First-principles data

| crystal | symmetry | system | theory | volume [Å³/atom] | measured |
|---|---|---|---|---|---|
| half-Heusler ZrRuSb | - | - | r²SCAN+SOC | 21.0 | - |
| Zr4PtCu | Cmmm | - | HSE | 19.7 | - |
| CrSi2-type TaGe2 | - | at 10 GPa | MS-PBEl | 15.1 | TaGe2 (P6222) at ambient pressure: volume = 15.79 Å³/atom (diffraction) |
| half-Heusler MgPtSb | F-43m | - | GGA-PBEsol | 20.6 | - |
| Ta2Fe2Ir3Rh | Fmmm | - | GGA-PBEsol | 13.8 | - |
| HfTaNb7 | Cm | - | PET-OMat-S (machine-learned potential) | 18.7 | - |
| half-Heusler YPdSb | F-43m | - | r²SCAN+SOC | 23.7 | - |
| Sc3IrRh2Ga3 | P-62m | - | GGA-PBEsol | 16.2 | - |
| Ni3AgN | Pm-3m | +1.5% biaxial strain in the (001) plane | r²SCAN | 11.1 | - |
| BaAl2Sn3 | P6/mmm | - | r²SCAN+SOC | 28.2 | - |
| CdCo2P2 | I4/mmm | - | vdW-DF3-opt2 | 13.3 | - |
| Sr3CuAg2As3 | R32 | - | HSE | 24.6 | - |
| KNa2Sb | Fm-3m | - | GGA-PBEsol | 28.4 | - |
| LaRh2PtB | P4/mmm | - | r²SCAN-L | 16.1 | - |
| B2 ScZn | - | - | GGA-PBEsol | 18.0 | volume = 18.80 Å³/atom (diffraction) |
| InSb2Te | P-1 | -1.5% biaxial strain in the (010) plane | GGA-PBEsol | 28.7 | - |